Calculated properties

Task: estimate the PET-OMAD-S (machine-learned potential) result for monoclinic GeSSe (C2) (C2 atomic arrangement).
Answer: cell volume per atom 25.1 Å3/atom

Task: estimate the GGA-PBEsol result for Cu4SnAs (P4mm).
Answer: cell volume per atom 14.7 Å3/atom

Q: What does PET-OMAD-S (machine-learned potential) give for rhombohedral Sn3PtS7Se (R3m) (uniaxially strained by +1% along [0001])?
A: The cell volume per atom is 22.9 Å3/atom.

Task: estimate the MACE-MPA-0 (machine-learned potential) result for rhombohedral scandium aluminate (ScAlO3) (R3c) (uniaxially strained by +3.6% along [11-20]).
Answer: cell volume per atom 10.2 Å3/atom
As measured, unstrained ScAlO3 (Pnma) has a volume of 9.30 Å³/atom (293 K, diffraction).

Q: What does LAK give for SiGe (R-3m) (+3% biaxial strain in the (10-10) plane)?
A: The cell volume per atom is 23.2 Å3/atom.

Q: What does GGA-PBEsol give for orthorhombic SrBiO2I (Cmcm) (uniaxially strained by -0.5% along [100])?
A: The cell volume per atom is 22.4 Å3/atom.
Measurements on unstrained SrBiO2I (Cmcm) find a volume of 22.80 Å³/atom (diffraction).

Q: What does MACE-MPA-0 (machine-learned potential) give for tetragonal Ru2PtAgAl (I4mm)?
A: The cell volume per atom is 14.8 Å3/atom.

Task: estimate the PBE+D4 result for La2SSe2 (P-6m2) (-1% biaxial strain in the (10-10) plane).
Answer: cell volume per atom 34.1 Å3/atom